Computed values

Formula	Space group	Case	measured	Method	Calculated widest band gap in the vicinity of the Fermi level [eV]	Calculated HOMO-LUMO gap [eV]
cubic ZnSc2S4	Fd-3m	neutral sulfur monovacancy (V_S), 28-atom cell	undoped ZnSc2S4 (Fd-3m): band gap 2.1 eV (powder, 300 K, optical)	DFT-PBE	0.926	0.926
orthorhombic ZnMgO2	Pmn21	under +2% of biaxial strain in the (001) plane ({0001} on the underlying hexagonal axes)	Mg0.5Zn0.5O (alloy): band gap 4.5 eV (film)	PBEsol+D3	1.986	1.986